{"formula": "In3NP2", "sg": "Pm, no. 6", "case": "(001) plane strained biaxially by -0.8%", "xc": "PET-OMat-S (machine-learned potential)", "energy relative to the unstrained cell [meV/atom]": 1.388, "mean in-plane stress, positive in tension [GPa]": -1.223}
{"formula": "GeSiO4", "sg": "Pmn21", "case": "+0.8% biaxial strain in the (001) plane", "xc": "DFT (PBEsol)", "volume [Å³/atom]": 8.7}
{"formula": "rutile iridium dioxide", "xc": "revPBE", "density of states within about 0.2 eV of the Fermi level [states/eV per atom]": 0.483}
{"formula": "Ag2NiSn", "sg": "Pm, no. 6", "xc": "DFT (PBEsol)", "formation energy [eV/atom]": 0.04}
{"formula": "NbTi5O12", "sg": "C2/m", "case": "-0.8% biaxial strain in the (001) plane", "xc": "DFT (PBEsol)", "energy relative to the unstrained cell [meV/atom]": 1.868, "mean in-plane stress, positive in tension [GPa]": -3.314}
{"formula": "CoRhAs", "sg": "P-62m, no. 189", "xc": "DFT (PBEsol)", "density of states within about 0.2 eV of the Fermi level [states/eV per atom]": 1.210, "spin polarisation near the Fermi level [%]": -86.49, "largest spin moment on one atom [μB]": 1.097}
{"formula": "zinc(II) oxide", "sg": "P4/mmm, no. 123", "case": "(001) plane strained biaxially by -1.2%", "xc": "rVV10", "volume [Å³/atom]": 14.0, "observed": "unstrained ZnO (P63mc): volume = 11.90 Å³/atom (293 K, diffraction)"}
{"formula": "HgMg3S3Se", "sg": "P3m1, no. 156", "xc": "PBE0@PBE", "calculated band gap [eV]": 2.33}
{"formula": "AgAlPCl", "sg": "R3m", "xc": "vdW-DF-cx", "volume [Å³/atom]": 19.4}
{"formula": "InGaO3 II", "case": "(0001) plane strained biaxially by +2%", "xc": "HSE06@PBE", "calculated band gap [eV]": 2.93, "observed": "unstrained InGaO3 (β-Ga2O3 type, C2/m): band gap = 3.3 eV (approximate)"}
{"formula": "Si8C7Ge", "sg": "Pm, no. 6", "case": "+2.25% [001] uniaxial strain", "xc": "DFT (PBE)", "volume [Å³/atom]": 11.7}
{"formula": "Lu2AuAlSe5", "sg": "P3m1, no. 156", "case": "at 1 GPa", "xc": "rev-vdW-DF2", "density of states within about 0.2 eV of the Fermi level [states/eV per atom]": 0.160}
{"formula": "Ge4SSe3", "sg": "Pm, no. 6", "case": "(001) plane strained biaxially by +3.6%", "xc": "rSCAN", "electron effective mass [m_e]": 0.28}
{"formula": "Cd5S2Se2Te", "sg": "I-4m2", "case": "+1.5% biaxial strain in the (100) plane", "xc": "Stillinger-Weber (force field)", "volume [Å³/atom]": 28.2}
{"formula": "Sr2AlVO6", "sg": "P4/mmm, no. 123", "xc": "DFT (PBE)", "remark": "doubtful: it includes the strain energy of another functional's geometry", "formation energy [eV/atom]": -2.78}
{"formula": "Be2Zn3S4Se", "sg": "R3m", "case": "+1.6% uniaxial strain along [11-20]", "xc": "DFT (PBEsol)", "hole mass (harmonic mean over directions) [m_e]": 0.490, "energy relative to the unstrained cell [meV/atom]": 1.395, "uniaxial stress, positive in tension [GPa]": 1.652}